DFT results

ThRu2Ge2 in I4/mmm, no. 139
functional: PET-OMat-S (machine-learned potential)
volume: 18.5 Å³/atom

ordered Ga0.25Al0.75As0.75Sb0.25 in R3m, no. 160
functional: r²SCAN
volume: 24.4 Å³/atom

ordered CdSe0.5Te0.5 in P3m1, no. 156
functional: revPBE
volume: 33.7 Å³/atom

rock-salt cesium chloride in Fm-3m, no. 225, 2 GPa
functional: r²SCAN
volume: 38.7 Å³/atom
experiment: CsCl (Fm-3m) at ambient pressure: volume 43.24 Å³/atom (diffraction)